Computed values

BeO (beryllium monoxide) (space group I4/m, tetragonal), (001)-plane biaxial strain: +4.5% by PET-MAD-S 1.6+D3(BJ) (machine-learned potential) → mean lattice thermal conductivity at 300 K 58.38 W/(m K), lattice thermal conductivity across the c axis at 300 K 45.66 W/(m K), lattice thermal conductivity along the c axis at 300 K 83.84 W/(m K), mean lattice thermal conductivity at 300 K with a single isotope of each element 58.49 W/(m K) [expt.: unstrained BeO (P63mc): thermal conductivity = 370 W/(m K) (300 K), thermal conductivity = 2.5 W/(cm K) (approximate); unstrained BeO (bromellite, P63mc): thermal conductivity = 370 W/(m K) (in the basal plane)]
GeSb (germanium antimonide) (space group Fm3̄m, cubic) by LDA → density of states within about 0.2 eV of the Fermi level 0.482 states/eV per atom, Drude plasma energy (mean over directions) 11.17 eV, resistivity times mean free path, ρλ (mean over directions) 6.133 10⁻¹⁶ Ω m²
Li₂ThBr₆ (space group P3̄1m, trigonal) by MACE-MPA-0+D3(BJ) (machine-learned potential) → energy of formation -1.95 eV per atom
ordered Hg₀.₇₅Zn₀.₂₅S₀.₇₅Se₀.₂₅ (space group Pm, monoclinic) by PBEsol → calculated band gap 0.00 eV
NaInI4 (space group I-4) by HSE06 → density 3.360 g/cm³, mean distance to the nearest neighbour 2.800 Å, lattice constant a 7.414 Å, lattice constant c 11.61 Å, mean distance from the Na site to its 4 nearest neighbours 3.126 Å
ordered MgBr₀.₅I₁.₅ (space group Pm, monoclinic) by HSE06+D3 → lattice constant a 6.981 Å, lattice constant b 4.083 Å, lattice constant c 7.049 Å, density 4.208 g/cm³, mean distance to the nearest neighbour 2.806 Å, mean distance from Br to its 3 nearest neighbours 2.721 Å
Lu3AuO6 (space group P-1) by N12 → mean electron mass 1.70 electron masses
wurtzite gallium monophosphide, (112̄0)-plane biaxial strain: +3% by GFN1-xTB (tight binding) → energy relative to the unstrained cell 17.38 meV/atom, mean in-plane stress, positive in tension 3.974 GPa